1. MnCoNi2 [P4/mmm]: DFT-r2SCAN maximum atomic magnetic moment μ_max 3.54 Bohr magnetons, spontaneous magnetization 1.76 T, magnitude of the spin polarization at the Fermi level 39 %, energy gain of the FM state over the most stable alternative spin configuration 100 meV per magnetic atom
2. anti-PbO-type cobalt monoselenide: DFT-r2SCAN maximum atomic magnetic moment μ_max 1.66 Bohr magnetons, spontaneous magnetization 0.00 T, magnitude of the spin polarization at the Fermi level 0.0 %, energy gain of the FM state over the most stable alternative spin configuration -72.6 meV per magnetic atom
3. O3-NaTiO2: r2SCAN+U maximum atomic magnetic moment μ_max 0.68 Bohr magnetons, spontaneous magnetization 0.00 T, energy gain of the FM state over the most stable alternative spin configuration -18 meV per magnetic atom
4. trigonal LiV2F6 [P-31c]: DFT-r2SCAN maximum atomic magnetic moment μ_max 2.01 Bohr magnetons, spontaneous magnetization 0.60 T, magnitude of the spin polarization at the Fermi level 100 %, energy gain of the FM state over the most stable alternative spin configuration 8 meV per magnetic atom
5. tetragonal KFeBr4 [I-4]: r2SCAN+U maximum atomic magnetic moment μ_max 3.89 Bohr magnetons, spontaneous magnetization 0.00 T, energy gain of the FM state over the most stable alternative spin configuration -1 meV per magnetic atom
6. tetragonal RuNbO4 [I4_1md]: DFT-r2SCAN maximum atomic magnetic moment μ_max 0.59 Bohr magnetons, spontaneous magnetization 0.17 T, magnitude of the spin polarization at the Fermi level 100 %
7. triclinic CuZnGa4S8 [P1]: DFT-PBEsol (remark: the magnetic order is undecided) maximum atomic magnetic moment μ_max 0.17 Bohr magnetons, spontaneous magnetization 0.03 T, magnitude of the spin polarization at the Fermi level 39 %, energy gain of the FM state over the most stable alternative spin configuration 1 meV per magnetic atom
8. tetragonal BaFeO2F [P4/mmm]: DFT-PBE maximum atomic magnetic moment μ_max 3.05 Bohr magnetons, spontaneous magnetization 0.00 T, magnitude of the spin polarization at the Fermi level 0.0 %, energy gain of the FM state over the most stable alternative spin configuration -53 meV per magnetic atom; vs experiment: BaFeO2F (6H hexagonal perovskite, P63/mmc): ordered moment 3.32 μB (for Fe, 300 K, neutron powder diffraction)
9. monoclinic CePt2Sn2 [P2_1/m]: DFT-r2SCAN (remark: the magnetic order is undecided) maximum atomic magnetic moment μ_max 1.02 Bohr magnetons, spontaneous magnetization 0.11 T, magnitude of the spin polarization at the Fermi level 15 %, energy gain of the FM state over the most stable alternative spin configuration 0.0 meV per magnetic atom
10. CrHfS2 [Cmcm]: DFT-r2SCAN maximum atomic magnetic moment μ_max 3.48 Bohr magnetons, spontaneous magnetization 0.00 T, magnitude of the spin polarization at the Fermi level 0.0 %, energy gain of the FM state over the most stable alternative spin configuration -26 meV per magnetic atom
11. tetragonal BaTc2Sb2 [I4/mmm]: r2SCAN+rVV10 (remark: the magnetic order is undecided) maximum atomic magnetic moment μ_max 1.16 Bohr magnetons, spontaneous magnetization 0.00 T, magnitude of the spin polarization at the Fermi level 0.0 %, energy gain of the FM state over the most stable alternative spin configuration -2 meV per magnetic atom
12. monoclinic LiNiSi2O6 [C2/c]: DFT-r2SCAN maximum atomic magnetic moment μ_max 0.90 Bohr magnetons, spontaneous magnetization 0.12 T, energy gain of the FM state over the most stable alternative spin configuration 1 meV per magnetic atom
13. tetragonal ZrMoF6 [I4/mmm]: DFT-r2SCAN maximum atomic magnetic moment μ_max 2.24 Bohr magnetons, spontaneous magnetization 0.00 T
14. rhombohedral Cs4Mn3V4O15 [R-3]: r2SCAN+U maximum atomic magnetic moment μ_max 4.28 Bohr magnetons, spontaneous magnetization 0.00 T, energy gain of the FM state over the most stable alternative spin configuration -2 meV per magnetic atom
15. orthorhombic Co4Mn5S8Cl2 [Pmm2]: r2SCAN+rVV10 (remark: the magnetic order is undecided) maximum atomic magnetic moment μ_max 4.18 Bohr magnetons, spontaneous magnetization 0.15 T, energy gain of the FM state over the most stable alternative spin configuration -178 meV per magnetic atom
16. trigonal TlCo2PtO6 [P312]: DFT-r2SCAN maximum atomic magnetic moment μ_max 0.46 Bohr magnetons, spontaneous magnetization 0.00 T, energy gain of the FM state over the most stable alternative spin configuration -1 meV per magnetic atom
17. BaMn2(PO4)2 [P-3]: DFT-r2SCAN maximum atomic magnetic moment μ_max 3.96 Bohr magnetons, spontaneous magnetization 0.00 T, energy gain of the FM state over the most stable alternative spin configuration -5 meV per magnetic atom
18. monoclinic CsKCoO3 [P2_1/m]: r2SCANh maximum atomic magnetic moment μ_max 2.90 Bohr magnetons, spontaneous magnetization 0.00 T, energy gain of the FM state over the most stable alternative spin configuration -291 meV per magnetic atom
19. tetragonal Gd2CdS4 [I-42d]: DFT-PBE maximum atomic magnetic moment μ_max 6.88 Bohr magnetons, spontaneous magnetization 0.00 T, energy gain of the FM state over the most stable alternative spin configuration -3 meV per magnetic atom
20. monoclinic Mn2CrF6 [P2_1/c]: r2SCAN+rVV10 maximum atomic magnetic moment μ_max 4.13 Bohr magnetons, spontaneous magnetization 0.00 T, energy gain of the FM state over the most stable alternative spin configuration -21 meV per magnetic atom
21. tetragonal Mn2Ni4GaGe [P4/mmm]: DFT-r2SCAN maximum atomic magnetic moment μ_max 3.61 Bohr magnetons, spontaneous magnetization 1.13 T, magnitude of the spin polarization at the Fermi level 6 %, energy gain of the FM state over the most stable alternative spin configuration 62 meV per magnetic atom
22. monoclinic U2Ta3Si4 [P2_1/c]: DFT-PBE maximum atomic magnetic moment μ_max 1.75 Bohr magnetons, spontaneous magnetization 0.33 T, magnitude of the spin polarization at the Fermi level 65 %, energy gain of the FM state over the most stable alternative spin configuration 7 meV per magnetic atom
23. rhombohedral ZrCuAl [R-3m]: DFT-r2SCAN maximum atomic magnetic moment μ_max 0.63 Bohr magnetons, spontaneous magnetization 0.23 T, magnitude of the spin polarization at the Fermi level 1 %, energy gain of the FM state over the most stable alternative spin configuration 17 meV per magnetic atom
24. orthorhombic CsEuZnO3 [Cmcm]: DFT-r2SCAN (remark: the magnetic order is undecided) maximum atomic magnetic moment μ_max 6.00 Bohr magnetons, spontaneous magnetization 0.62 T, energy gain of the FM state over the most stable alternative spin configuration 0.0 meV per magnetic atom